DFT results

a (10-10)-oriented LiZrTa surface (space group No. 194) (8.2 Å slab) was studied in PBE, where its work function equals 3.48 eV.
Within rev-vdW-DF2, the (100) surface of LaRuSi3 (space group I4mm) (8.5 Å film) is found to have a work function of 4.21 eV.
Experiment gives Re (hcp, P63/mmc) a work function of 5.5 eV ((0001) face, highest reported value). Within r²SCAN, a (0001)-oriented Re surface (space group No. 194) (15.7 Å slab) is found to have a work function of 5.14 eV.
The (100) surface of NaAlGe (space group P4/nmm) (10.4 Å film) was studied in PBEsol, where its work function equals 3.53 eV.
Within LDA, a (110)-oriented LiSn surface (space group No. 10) (8.1 Å slab) is found to have a work function of 3.97 eV.
Within PBE, a (11-20)-oriented WMoN2 surface (space group No. 156) (4.4 Å slab) is found to have a work function of 3.64 eV.
a (010)-oriented FeNiB2 surface (space group No. 31) (15.3 Å slab) was studied in PBEsol (remark: doubtful), where its work function equals 4.51 eV.
A sheet of MoSeTe (space group R3m) (5 layers) was studied in PBE+rVV10L (remark: doubtful), where its work function equals 5.30 eV.
A sheet of VS2 (space group P-3m1) (2 layers) was studied in LDA, where its work function equals 5.78 eV.
Within r²SCAN, the (001) surface of W2MoSi4Ge2 (space group C2) (6.7 Å film) is found to have a work function of 4.46 eV.
a (100)-oriented HfCoNiSi2 surface (space group No. 119) (5.6 Å slab) was studied in vdW-DF-cx, where its work function equals 4.46 eV.
a (110)-oriented WP surface (space group No. 109) (3.4 Å slab) was studied in PBEsol, where its work function equals 4.58 eV.
Within PBEsol, a (001)-oriented film of Ru2Al3 (approx. thickness 14 Å, Co instead of the outermost Al) is found to have a work function of 4.67 eV.
a (100)-oriented ThCr2Si2-type ScCo2Si2 surface (5.6 Å slab) was studied in PBEsol, where its work function equals 4.53 eV.
Experimentally, PtSn4 (orthorhombic PtSn4, Ccce) has a work function of 4.7 eV (film, (010) face, photoemission secondary electron cut-off). The (001) surface of PtSn4 (space group Ccce) (6.5 Å film) was studied in PBE, where its work function equals 4.16 eV.
a (001)-oriented TiSe surface (space group No. 62) (6.2 Å slab) was studied in PBEsol, where its work function equals 3.99 eV.
a (100)-oriented HfNb3N4 surface (space group No. 44) (4.5 Å slab) was studied in r²SCAN, where its work function equals 3.97 eV.
The (100) surface of LaPd2Sb2 (space group P4/nmm) (9.4 Å film) was studied in r²SCAN, where its work function equals 4.19 eV.
A neutral Te vacancy (next to 3 Sb) in a sheet of SnScSbTe4 (28-atom cell) was studied in PBE (remark: doubtful), where its work function equals 4.15 eV.
A (110)-oriented film of MgTiAgTl (approx. thickness 10 Å, In instead of the outermost Tl) was studied in PBE, where its work function equals 4.09 eV.
A 2D slab of TaIrTe4 (space group No. 31) (number of layers: 1) was studied in r2SCAN+D3(BJ), where its work function equals 4.51 eV.
a (100)-oriented CoCu2 surface (space group No. 139) (3.7 Å slab) was studied in PBE, where its work function equals 4.11 eV.
Within PBEsol, Br_S in a sheet of MoS2 (1 in every 24 substituted) (remark: doubtful) is found to have a work function of 4.15 eV.
a (100)-oriented Cu2NiSn surface (space group No. 59) (6.4 Å slab) was studied in PBEsol, where its work function equals 4.67 eV.
a (100)-oriented CaBe2Ge2 surface (space group No. 129) (4.0 Å slab) was studied in PBE, where its work function equals 3.80 eV.
Within PBE, a (110)-oriented CuPt surface (space group No. 123) (7.8 Å slab) is found to have a work function of 5.18 eV.
Within PBE, a (010)-oriented WMo2 surface (space group No. 69) (8.9 Å slab) is found to have a work function of 4.72 eV.
Within LDA, a (110)-oriented Ti2AgIn surface (space group No. 99) (7.0 Å slab) is found to have a work function of 4.42 eV.
a (100)-oriented CrB-type CaSi surface (4.5 Å slab) was studied in r²SCAN, where its work function equals 3.18 eV.
The (100) surface of Co2NiSi6 (space group Immm) (7.6 Å film) was studied in PBE, where its work function equals 4.99 eV.
Experiment gives the (10-10) surface of Ru (P63/mmc) a work function of 4.6 eV (single crystal, (10-10) face, recommended from several methods). a (10-10)-oriented Ru surface (7.0 Å slab) was studied in PW91, where its work function equals 4.63 eV.
The (11-20) surface of NiFe (space group R-3m) (7.4 Å film) was studied in PBE, where its work function equals 3.75 eV.